{"compound": "Pb3Zn2S5", "space_group": "R3m", "method": "r2SCAN+rVV10", "atomic volume [A^3/atom]": 24.2}
{"compound": "TiMo2Al2", "space_group": "P4/mbm", "system": "-1.2% equibiaxial strain in (110)", "method": "PET-OMat-S (machine-learned potential)", "atomic volume [A^3/atom]": 15.4}
{"compound": "Be4Zn2Se5Te", "space_group": "P3m1", "system": "+1% biaxial strain in the (0001) plane", "method": "DFT (PBEsol)", "atomic volume [A^3/atom]": 19.9}
{"compound": "PtAg5", "space_group": "P-62m", "method": "EAM (force field)", "atomic volume [A^3/atom]": 16.3}
{"compound": "CdBi2S4", "space_group": "R-3m", "method": "rev-vdW-DF2", "atomic volume [A^3/atom]": 24.4}
{"compound": "Ba2GaNbO6", "space_group": "P4/mmm", "method": "DFT (LDA)", "atomic volume [A^3/atom]": 12.8}
{"compound": "MgCdS2", "space_group": "Pmc21", "method": "DFT (r2SCAN)", "atomic volume [A^3/atom]": 24.0}
{"compound": "ordered CsAl0.5Ga0.5C2O6", "space_group": "P-1", "method": "hybrid DFT (HSE06)", "atomic volume [A^3/atom]": 13.5}
{"compound": "MgZn3Cd6S2Te8", "space_group": "P1", "method": "DFT (r2SCAN)", "atomic volume [A^3/atom]": 30.7}
{"compound": "CaLaMn4As4", "space_group": "P4/mmm", "method": "DFT (PBEsol)", "atomic volume [A^3/atom]": 17.3}
{"compound": "ordered Ga1.5Al0.5NAs", "space_group": "Pm", "system": "-1% equibiaxial strain in (001)", "method": "DFT (PBEsol)", "atomic volume [A^3/atom]": 15.9}
{"compound": "Mn2Au4Pd3", "space_group": "C2/m", "method": "DFT (r2SCAN)", "remark": "not the ground state", "atomic volume [A^3/atom]": 16.1}
{"compound": "W2TaS2Se2Te2", "space_group": "P3m1", "method": "rev-vdW-DF2", "atomic volume [A^3/atom]": 21.9}
{"compound": "CGe14Si", "space_group": "P3m1", "method": "DFT (r2SCAN)", "atomic volume [A^3/atom]": 21.3}
{"compound": "Zn6S2Te3Se", "space_group": "P1", "system": "under 2 GPa pressure", "method": "DFT (PBEsol)", "atomic volume [A^3/atom]": 23.1}
{"compound": "Heusler MnCo2Sn", "system": "uniaxial strain ∥ [110]: +1%", "measured": "unstrained MnCo2Sn (Fm-3m): volume = 13.57 Å³/atom (diffraction)", "method": "PET-OMat-S (machine-learned potential)", "atomic volume [A^3/atom]": 13.5}
{"compound": "NbPt3", "space_group": "Pmmn", "system": "-1% equibiaxial strain in (001)", "measured": "unstrained NbPt3 (P21/m): volume = 15.35 Å³/atom (diffraction)", "method": "DFT (PBEsol)", "atomic volume [A^3/atom]": 15.2}
{"compound": "AlGa3N4", "space_group": "Pmm2", "method": "DFT (PBEsol)", "atomic volume [A^3/atom]": 11.1}
{"compound": "Ti2CoRuSi2", "space_group": "R3m", "method": "hybrid DFT (HSE06)", "atomic volume [A^3/atom]": 15.2}
{"compound": "Mn3Sn", "space_group": "P63/mmc", "method": "SevenNet-0 (machine-learned potential)", "atomic volume [A^3/atom]": 14.2}
{"compound": "PdAg2S", "space_group": "Cmcm", "method": "DFT (PBEsol)", "atomic volume [A^3/atom]": 16.5}
{"compound": "FeRhPd2", "space_group": "P4/mmm", "system": "ferromagnetic alignment", "method": "DFT (LDA)", "atomic volume [A^3/atom]": 13.3}
{"compound": "ordered Rb0.25K0.75GaH", "space_group": "Pm", "method": "SevenNet-0 (machine-learned potential)", "atomic volume [A^3/atom]": 23.5}
{"compound": "α-N", "space_group": "Pa-3", "method": "DFT (LDA)", "atomic volume [A^3/atom]": 16.8}